Calculated properties

According to PBE0, Ba7LaTa15TcO48 (space group P3) has a volume of 15.4 Å³/atom.
According to r²SCAN, Sr2TiGeO6 (space group Fm-3m) has a volume of 11.4 Å³/atom.
At the r²SCAN+rVV10 level, Hf4Nb8TlSi12Sb8Te4 (space group Cmmm) shows a volume of 20.2 Å³/atom.
At the r²SCAN level, Ag15AuHg3In5 (space group P-3m1) shows a volume of 18.9 Å³/atom.
At the rev-vdW-DF2 level, Sb2SiTe4 (space group R-3m) shows a volume of 30.4 Å³/atom.
At the r²SCAN+U level, VSbO5 (space group C2/c) shows a volume of 14.4 Å³/atom.
According to r²SCAN, Ni4Zn3Pb (space group P4/nmm) has a volume of 14.1 Å³/atom.
At the r²SCAN level, Ir3GeSi2 (space group Pnma) shows a volume of 14.6 Å³/atom.
According to r²SCAN, Re2AlGe (space group P4mm) has a volume of 14.2 Å³/atom.
At the r²SCAN level, Mg3Ni20B6 (space group Fm-3m) shows a volume of 9.9 Å³/atom. Experimentally, it has a volume of 10.18 Å³/atom (diffraction).
According to r²SCAN, LiYAlPN4 (space group I-4) has a volume of 10.7 Å³/atom.
According to r²SCAN, Re10OsC3N2 (space group P-6m2) has a volume of 11.7 Å³/atom.